formula; space group; method; result; observed
AuCsSe3U; #63; r2SCAN+rVV10; formation energy -1.26 eV/atom; -
BrCl13Cs2La4; #63; a learned potential, on a structure that the potential relaxed and DFT didn't; "volume after relaxation with a machine-learning interatomic potential instead of DFT 29.93 Å³ per atom; energy of formation ΔE_f from a machine-learned interatomic potential at the geometry optimized with that potential rather than DFT -2.635 eV/atom; ML-potential decomposition energy (negative if stable, structure relaxed by the potential and not by DFT) 57 meV atom⁻¹"; -
BaMg2TeO6; P-31c; r²SCAN; average volume per atom 14.9 Å³ per atom; -
Fe3Li2Ni9P6Si; #174; r²SCAN; formation energy -0.59 eV/atom; -
Ga3H11Na2; #6; r²SCAN; "shear modulus 5.4 GPa; Young's modulus 13 GPa"; -
Zn3MoN4; Pmn21; GGA-PBE; average volume per atom 12.4 Å³ per atom; volume = 12.33 Å³/atom (295 K, diffraction)
BNaO6Si2; #5; r²SCAN; "D_calc 2.60 g/cm3; formation energy ΔE_cp relative to the most competing phases 23 meV atom⁻¹; cohesion energy 6.15 eV/atom"; -
Ba2AuI4Br; C2/m; HSE06; net spin moment 0.00 μB per atom; -
As2Au3Cs2Tl; #166; HSE06; calculated smallest valence-to-conduction band separation at the same k-point 1.43 eV; -
Ba2Lu6S11; C2/m; r2SCAN+rVV10; "D_calc 6.06 g/cm3; cohesion energy 5.86 eV/atom"; -
Sc4(SO4)5(S2O3); P1; G0W0 with the Bethe-Salpeter equation (from r2SCAN); "calculated E_g^opt (G0W0+BSE) 4.73 eV; lowest zero-momentum exciton energy E_X (G0W0/BSE) 4.75 eV; calculated binding energy of the exciton associated with the optical gap 2.00 eV"; -
Ag3FeCl6; R-3; r2SCAN+rVV10; average volume per atom 21.9 Å³ per atom; -